DFT results

Task: estimate the rigid-ion Morse (force field) result for tetragonal GeMg<sub>4</sub>O<sub>8</sub>Si (I-4, no. 82).
Answer: shear modulus (Hill average) 33.19 GPa, Young's modulus (Hill average) 90.68 GPa, elastic constant C11 127.3 GPa, elastic constant C12 90.57 GPa, elastic constant C13 113.1 GPa and elastic constant C33 167.1 GPa

Task: estimate the revPBE result for trigonal ordered Mg<sub>0.25</sub>Cd<sub>0.75</sub>Se (P3m1, no. 156).
Answer: shear modulus (Hill average) 14.13 GPa, Young's modulus (Hill average) 38.01 GPa, elastic constant C11 61.46 GPa, elastic constant C12 33.83 GPa and elastic constant C13 27.87 GPa

Task: estimate the SevenNet-l3i5 (machine-learned potential) result for Nb5MoC3N3 (P3m1).
Answer: shear modulus (Hill average) 106.9 GPa, Young's modulus (Hill average) 284.2 GPa, elastic constant C11 431.7 GPa, elastic constant C12 204.8 GPa, elastic constant C13 204.6 GPa and elastic constant C33 403.5 GPa

Q: What does MACE-MPA-0 (machine-learned potential) give for Ca2CdZn2O5 (R3m)?
A: The shear modulus (Hill average) is 18.89 GPa, the Young's modulus (Hill average) is 52.83 GPa, the elastic constant C11 is 125.7 GPa, the elastic constant C12 is 72.43 GPa, the elastic constant C13 is 60.28 GPa and the elastic constant C33 is 142.2 GPa.

Q: What does PBEsol give for orthorhombic MgSiO<sub>3</sub> (magnesium metasilicate) (Imm2, no. 44) (input structure: Imm2)?
A: The shear modulus (Hill average) is 93.99 GPa, the Young's modulus (Hill average) is 245.3 GPa, the Poisson's ratio (Hill average) is 0.305, the longitudinal speed of sound in a polycrystal is 9.330 km/s and the transverse speed of sound in a polycrystal is 4.939 km/s.
Experimentally, MgSiO3 (enstatite, Pbca) has a Poisson's ratio of 0.22. Experimentally, MgSiO3 (enstatite, orthorhombic pyroxene) has a shear modulus of 75.7 GPa (298 K, isotropic average). Experimentally, MgSiO3 (perovskite, Pnma) has a longitudinal speed of sound of 11.04 km/s (298 K, Brillouin scattering) and a transverse speed of sound of 6.69 km/s (298 K, isotropic average). Experimentally, MgSiO3 (phase not stated) has a Young's modulus of 90 GPa (ceramic).

Q: What does PET-OMat-S (machine-learned potential) give for tetragonal C<sub>2</sub>CrNTi<sub>2</sub> (I4mm, no. 107)?
A: The shear modulus (Hill average) is 151.2 GPa, the Young's modulus (Hill average) is 376.9 GPa, the elastic constant C11 is 448.4 GPa, the elastic constant C12 is 179.9 GPa, the elastic constant C13 is 123.8 GPa and the elastic constant C33 is 476.1 GPa.

Task: estimate the CHGNet 0.3.0 (machine-learned potential) result for rhombohedral calcium iron zirconium oxide (CaFe<sub>2</sub>ZrO<sub>6</sub>) (R3, no. 146) (remark: doubtful: it relaxed to a cell whose proportions differ from the given one's by over 8%).
Answer: shear modulus (Hill average) 46.47 GPa, Young's modulus (Hill average) 123.7 GPa, elastic constant C11 213.0 GPa, elastic constant C12 120.0 GPa, elastic constant C13 77.38 GPa and elastic constant C33 151.7 GPa

Q: What does GFN1-xTB (tight binding) give for monoclinic Al<sub>4</sub>AsP<sub>2</sub>Sb (Cm, no. 8)?
A: The shear modulus (Hill average) is 28.60 GPa, the Young's modulus (Hill average) is 75.55 GPa, the Poisson's ratio (Hill average) is 0.321, the Vickers hardness (empirical estimate) is 4.319 GPa, the longitudinal speed of sound in a polycrystal is 5.618 km/s and the transverse speed of sound in a polycrystal is 2.887 km/s.

Q: What does MACE-MPA-0 (machine-learned potential) give for cubic AsNa<sub>6</sub>O<sub>8</sub>Sb (P23, no. 195)?
A: The shear modulus (Hill average) is 14.08 GPa, the Young's modulus (Hill average) is 38.30 GPa, the elastic constant C11 is 91.99 GPa, the elastic constant C12 is 22.29 GPa, the elastic constant C44 is 6.86 GPa and the Poisson's ratio (Hill average) is 0.360.

Q: What does SevenNet-0 (machine-learned potential) give for Cd3SSeTe (P3m1)?
A: The shear modulus (Hill average) is 11.68 GPa, the Young's modulus (Hill average) is 31.99 GPa, the elastic constant C11 is 57.41 GPa, the elastic constant C12 is 31.80 GPa, the elastic constant C13 is 30.61 GPa and the elastic constant C33 is 67.89 GPa.

Task: estimate the PET-MAD-S 1.6 (machine-learned potential) result for trigonal C<sub>2</sub>GePb (P3m1, no. 156) (cell parameters taken from PbSiC<sub>2</sub>).
Answer: shear modulus (Hill average) 91.63 GPa, Young's modulus (Hill average) 234.4 GPa, elastic constant C11 304.2 GPa, elastic constant C12 115.1 GPa, elastic constant C13 92.70 GPa and elastic constant C33 384.9 GPa

Q: What does PET-OMAD-S (machine-learned potential) give for monoclinic zirconia?
A: The shear modulus (Hill average) is 83.26 GPa, the Young's modulus (Hill average) is 212.5 GPa, the Poisson's ratio (Hill average) is 0.276, the longitudinal speed of sound in a polycrystal is 6.768 km/s, the transverse speed of sound in a polycrystal is 3.765 km/s and the elastic Debye temperature is 551.2 K.
In the lab, ZrO2 (P21/c) shows a shear modulus of 97 GPa (monoclinic, polycrystal, extrapolated to zero porosity), a Young's modulus of 245 GPa (monoclinic) and a Poisson's ratio of 0.3 (monoclinic, ceramic). In the lab, ZrO2 (phase not stated) shows a longitudinal speed of sound of 7020 m/s (ceramic, sample density 5.70 g/cm3) and a transverse speed of sound of 3660 m/s (ceramic, sample density 5.70 g/cm3).

Q: What does SevenNet-l3i5 (machine-learned potential) give for cubic Al<sub>4</sub>NP<sub>3</sub> (P-43m, no. 215)?
A: The shear modulus (Hill average) is 35.88 GPa, the Young's modulus (Hill average) is 96.60 GPa, the elastic constant C11 is 135.4 GPa, the elastic constant C12 is 89.33 GPa, the elastic constant C44 is 48.30 GPa and the Poisson's ratio (Hill average) is 0.346.

Q: What does MACE-MPA-0+D3(BJ) (machine-learned potential) give for orthorhombic Al<sub>2</sub>As<sub>3</sub>In<sub>2</sub>P (Pmm2, no. 25) (cell parameters taken from In<sub>2</sub>Al<sub>2</sub>PSb<sub>3</sub>)?
A: The shear modulus (Hill average) is 26.20 GPa, the Young's modulus (Hill average) is 61.37 GPa, the Poisson's ratio (Hill average) is 0.171, the longitudinal speed of sound in a polycrystal is 4.137 km/s, the transverse speed of sound in a polycrystal is 2.606 km/s and the elastic Debye temperature is 277.9 K.

Q: What does rigid-ion Morse (force field) give for rhombohedral GeMg<sub>2</sub>O<sub>6</sub>Si (R3, no. 146)?
A: The shear modulus (Hill average) is 88.37 GPa, the Young's modulus (Hill average) is 230.2 GPa, the elastic constant C11 is 382.3 GPa, the elastic constant C12 is 158.6 GPa, the elastic constant C13 is 88.75 GPa and the elastic constant C33 is 327.3 GPa.

Q: What does PET-OMat-S (machine-learned potential) give for rhombohedral scandium indium oxide (ScIn<sub>3</sub>O<sub>6</sub>) (R3, no. 146)?
A: The shear modulus (Hill average) is 63.29 GPa, the Young's modulus (Hill average) is 167.0 GPa, the elastic constant C11 is 265.7 GPa, the elastic constant C12 is 133.5 GPa, the elastic constant C13 is 103.3 GPa and the elastic constant C33 is 201.3 GPa.

Task: estimate the PET-OMat-S (machine-learned potential) result for Ni (nickel).
Answer: shear modulus (Hill average) 93.11 GPa, Young's modulus (Hill average) 242.9 GPa, elastic constant C11 283.6 GPa, elastic constant C12 168.2 GPa and elastic constant C44 128.3 GPa
Experimentally, it has a shear modulus of 79.3 GPa (cold drawn), a Young's modulus of 207 GPa, a C11 of 250 GPa (298 K), a C12 of 150 GPa (10 MHz pulse-echo) and a C44 of 118 GPa (fcc, single crystal).

Task: estimate the PET-OMat-S (machine-learned potential) result for monoclinic ordered Ta<sub>0.75</sub>Nb<sub>0.25</sub>N (C2/m, no. 12).
Answer: shear modulus (Hill average) 178.2 GPa, Young's modulus (Hill average) 456.0 GPa, highest zone-centre vibration of the computed cell 638.9 cm⁻¹, energy relative to the Imm2 order -0.585 meV/atom, Poisson's ratio (Hill average) 0.279 and longitudinal speed of sound in a polycrystal 6.613 km/s

Q: What does PET-OMat-S (machine-learned potential) give for cubic TaIr<sub>3</sub> intermetallic (Pm-3m, no. 221) (cell parameters taken from FeIr<sub>3</sub>)?
A: The shear modulus (Hill average) is 264.0 GPa, the Young's modulus (Hill average) is 665.7 GPa, the elastic constant C11 is 705.8 GPa, the elastic constant C12 is 342.9 GPa, the elastic constant C44 is 339.5 GPa and the Poisson's ratio (Hill average) is 0.261.

Q: What does PBE give for trigonal ordered In<sub>0.5</sub>Ga<sub>0.5</sub>N (P3m1, no. 156)?
A: The shear modulus (Hill average) is 69.31 GPa, the Young's modulus (Hill average) is 178.2 GPa, the elastic constant C11 is 231.1 GPa, the elastic constant C12 is 92.95 GPa and the elastic constant C13 is 79.28 GPa.

Q: What does rigid-ion Morse (force field) give for MnSnO3 (R3c)?
A: The shear modulus (Hill average) is 90.32 GPa, the Young's modulus (Hill average) is 229.4 GPa, the Poisson's ratio (Hill average) is 0.270, the longitudinal speed of sound in a polycrystal is 6.783 km/s, the transverse speed of sound in a polycrystal is 3.806 km/s and the elastic Debye temperature is 553.8 K.

Q: What does PET-OMAD-S (machine-learned potential) give for trigonal indium gallium aluminum phosphide (In<sub>4</sub>GaAlP<sub>6</sub>) (P3m1, no. 156)?
A: The shear modulus (Hill average) is 33.27 GPa, the Young's modulus (Hill average) is 86.09 GPa, the elastic constant C11 is 115.6 GPa, the elastic constant C12 is 51.89 GPa, the elastic constant C13 is 37.74 GPa and the elastic constant C33 is 140.9 GPa.

Task: estimate the MEAM (force field) result for zinc-blende aluminum nitride.
Answer: shear modulus (Hill average) 66.92 GPa, Young's modulus (Hill average) 183.6 GPa, elastic constant C11 288.9 GPa, elastic constant C12 213.4 GPa, elastic constant C44 98.17 GPa and Poisson's ratio (Hill average) 0.372
As measured, AlN (P63mc) has a shear modulus of 127 GPa (ceramic, hot pressed, 1% porosity), a Young's modulus of 310 GPa (ceramic, 99.8% purity) and a Poisson's ratio of 0.25 (ceramic, hot-pressed).

Task: estimate the PET-OMat-S (machine-learned potential) result for Laves phase CsBi2 (Fd-3m) (on the lattice of RbBi2).
Answer: shear modulus (Hill average) 16.40 GPa, Young's modulus (Hill average) 42.44 GPa, elastic constant C11 57.68 GPa, elastic constant C12 22.68 GPa, elastic constant C44 15.70 GPa and Poisson's ratio (Hill average) 0.294

Q: What does SevenNet-l3i5 (machine-learned potential) give for Ag (silver)?
A: The shear modulus (Hill average) is 21.60 GPa, the Young's modulus (Hill average) is 60.15 GPa, the elastic constant C11 is 111.1 GPa, the elastic constant C12 is 84.28 GPa and the elastic constant C44 is 29.73 GPa.
In the lab, Ag (Fm-3m) shows a shear modulus of 28 GPa (approximate), a Young's modulus of 83 GPa (fcc), a C11 of 122.2 GPa (single crystal), a C12 of 90.7 GPa (fcc, single crystal, 298 K) and a C44 of 46.1 GPa (fcc, 298 K).

Task: estimate the PET-OMat-S (machine-learned potential) result for Fe3PtNi8 (Pmmm).
Answer: shear modulus (Hill average) 93.61 GPa and Young's modulus (Hill average) 235.6 GPa

Q: What does PBEsol give for cubic SrSnO3 (Pm-3m)?
A: The shear modulus (Hill average) is 93.98 GPa, the Young's modulus (Hill average) is 235.0 GPa, the elastic constant C11 is 306.8 GPa, the elastic constant C12 is 81.84 GPa and the elastic constant C44 is 83.34 GPa.

Q: What does SevenNet-l3i5 (machine-learned potential) give for SnSi4C5 (R3m)?
A: The shear modulus (Hill average) is 111.3 GPa, the Young's modulus (Hill average) is 283.6 GPa, the elastic constant C11 is 376.4 GPa, the elastic constant C12 is 162.0 GPa, the elastic constant C13 is 97.18 GPa and the elastic constant C33 is 416.2 GPa.

Q: What does MACE-MPA-0 (machine-learned potential) give for tetragonal ordered Ga<sub>0.2</sub>Al<sub>0.8</sub> (I4/mmm, no. 139)?
A: The shear modulus (Hill average) is 20.53 GPa, the Young's modulus (Hill average) is 56.58 GPa, the elastic constant C11 is 111.3 GPa, the elastic constant C12 is 60.56 GPa, the elastic constant C13 is 62.57 GPa and the elastic constant C33 is 101.1 GPa.

Q: What does rigid-ion Morse (force field) give for orthorhombic magnesium zinc tin oxide (MgZnSnO<sub>4</sub>) (Imma, no. 74)?
A: The shear modulus (Hill average) is 64.38 GPa and the Young's modulus (Hill average) is 168.4 GPa.

Q: What does PBE+D3 give for KI (P63/mmc) (at 1 GPa)?
A: The shear modulus (Hill average) is 5.54 GPa, the Young's modulus (Hill average) is 14.83 GPa, the elastic constant C11 is 19.56 GPa, the elastic constant C12 is 14.14 GPa and the elastic constant C13 is 11.02 GPa.
In the lab, KI (Fm-3m) at ambient pressure shows a Young's modulus of 14 GPa. In the lab, KI (rock salt, Fm-3m) at ambient pressure shows a shear modulus of 6.01 GPa (single crystal, 298 K, Hill average of single-crystal constants, ultrasonic pulse).

Task: estimate the MACE-MPA-0 (machine-learned potential) result for orthorhombic GeO<sub>8</sub>Si<sub>2</sub>Ti (Imm2, no. 44).
Answer: shear modulus (Hill average) 152.5 GPa, Young's modulus (Hill average) 377.3 GPa, Poisson's ratio (Hill average) 0.237, longitudinal speed of sound in a polycrystal 9.770 km/s, transverse speed of sound in a polycrystal 5.735 km/s and elastic Debye temperature 906.8 K